Simulation summary

Within GGA-PBE, Ta3W5Ni2 (P4mm) is found to have a volume of 15.7 Å³/atom. Within r2SCAN+rVV10, As3 Cr3 Rb1 (P21/m) is found to have a volume of 23.0 Å³/atom. Cl6 K2 Mn1 (Fm-3m) was studied in r2SCAN+U, where its volume equals 25.4 Å³/atom. Experiment gives Cl6 K2 Mn1 (Fm-3m) a volume of 24.92 Å³/atom (diffraction). Within r2SCAN+rVV10, Mg1 Te2 Zn1 (Pna21) is found to have a volume of 30.7 Å³/atom. Within r2SCAN+rVV10, Ag1 As1 Li2 (F-43m) is found to have a volume of 15.3 Å³/atom. Within r2SCAN+rVV10, RbMnH3 (Pm-3m) is found to have a volume of 13.3 Å³/atom. Within r²SCAN, H6 Mo2 Ti1 (Immm) is found to have a volume of 7.1 Å³/atom. Within r²SCAN, RbCuCoF6 (Cc) is found to have a volume of 14.8 Å³/atom. Within r2SCAN+rVV10, SrYAgS3 (C2/m) is found to have a volume of 23.3 Å³/atom. orthorhombic Pb3O4 (Pbam) was studied in r2SCAN+rVV10, where its volume equals 18.1 Å³/atom. Experimentally, it has a volume of 18.12 Å³/atom (5 K, diffraction). Within r²SCAN, La1 Rh2 Sb2 (P4/nmm) is found to have a volume of 21.8 Å³/atom. Within r2SCAN+rVV10, zinc blende CdO is found to have a volume of 16.1 Å³/atom. When CdO (Fm-3m) is measured, the volume is 12.94 Å³/atom (diffraction). Ba2 Cd1 P2 (Cmc21) was studied in GGA-PBE, where its volume equals 30.9 Å³/atom. Cs2 Na1 Nb1 Sn5 (Cmcm) was studied in GGA-PBE, where its volume equals 38.9 Å³/atom. Within r²SCAN, Ag1 Hf2 (I4/mmm) is found to have a volume of 20.4 Å³/atom. Within GGA-PBE, RbTbTe2 (P63/mmc) is found to have a volume of 38.2 Å³/atom.